- In3Al2BiSb4(11-20) surface (#160): r2SCAN+rVV10 ionization energy 4.77 eV
- lead hexafluorosilicate (PbSiF6) (#166), (11-20) face: r2SCAN+rVV10 ionization energy 9.53 eV
- Rb6Cr7Te10 (Amm2), (010) surface: r²SCAN ionization energy 3.12 eV
- gallium selenide (GaSe) (#58), (110) face: r2SCAN+rVV10 ionization energy 6.11 eV; vs measured: GaSe (P-6m2): ionisation energy 5.4 eV (ultraviolet photoemission in ultrahigh vacuum)
- NaAuGe2Cl6 (Pa-3), (100) surface: r²SCAN ionization energy 7.60 eV
- NdCrOSeS(001) surface (#12): r²SCAN (remark: 4f levels left out) ionization energy 5.76 eV
- Tl2Sn2S3 (C2/c), (110) surface: r2SCAN+rVV10 ionization energy 4.58 eV
- CdTe2(100) surface (#205): r2SCAN+rVV10 ionization energy 4.84 eV
- copper antimony ditelluride (CuSbTe2) (#62), (001) face: r²SCAN ionization energy 4.97 eV
- Ni4O3(O2) (#166), (01-18) face: r2SCAN+U ionization energy 5.05 eV
- PbYBiZrO6 (P-1), (010) surface: r2SCAN+rVV10 ionization energy 4.95 eV
- InAl11O17 (P63/mmc), (0001) surface: r²SCAN ionization energy 5.87 eV
- K2HgZn2SnTe6(001) surface (#15): r2SCAN+rVV10 ionization energy 4.81 eV
- RbTlZnSiTe4 (C2/c), (001) surface: r²SCAN ionization energy 4.58 eV
- lithium nitrate (LiNO3) (#167), (10-14) face: r²SCAN ionization energy 7.30 eV
- scandium niobate (ScNbO4) (#80), (110) face: r²SCAN ionization energy 7.75 eV
- AgScS2(100) surface (#62): r²SCAN ionization energy 6.44 eV
- SOF2 (P21), (100) surface: r2SCAN+rVV10 ionization energy 8.33 eV
- RbScS2(10-14) surface (#166): r²SCAN ionization energy 4.63 eV
- orthorhombic perovskite sodium tantalate(110) surface (#62): r²SCAN ionization energy 5.58 eV
- ZnSb2(100) surface (#61): r²SCAN ionization energy 4.49 eV
- InAl(BO3)2(10-14) surface (#148): r²SCAN ionization energy 7.54 eV
- indium titanate (In2TiO5) (#62), (101) face: r²SCAN ionization energy 6.65 eV
- NaZn2Cr2O10H3(001) surface (#12), spin-restricted: r2SCAN+rVV10 ionization energy 7.05 eV
- Se8S(001) surface (#13): r2SCAN+rVV10 ionization energy 5.36 eV
- TlAuS(001) surface (#64): r²SCAN ionization energy 3.91 eV
- scheelite-type barium molybdate(001) surface (#88): r²SCAN ionization energy 7.14 eV
- CaAs2O6(110) surface (#15): r²SCAN ionization energy 7.38 eV
- LiBiSe2 (I41/amd), (100) surface: r2SCAN+rVV10 ionization energy 5.12 eV
- Y3ZrO6(11-20) surface (#148): r²SCAN ionization energy 3.07 eV
- Pb2Bi2Te3Se2(0001) surface (#164): r2SCAN+rVV10 ionization energy 5.63 eV
- K5InSe4(210) surface (#61): r2SCAN+rVV10 ionization energy 3.37 eV